DFT results

## orthorhombic PdK2IF3 (Amm2, No. 38)
HSE06 results
calculated smallest direct band-gap energy Eg,dir: 1.58 eV

## rhombohedral copper chromium disulfide (R3m, No. 160)
HSE06 results
calculated smallest direct band-gap energy Eg,dir: 2.21 eV
experiment: CuCrS2 (R3m): smallest direct gap 1.21 eV (nanostructure, UV-vis-NIR absorption)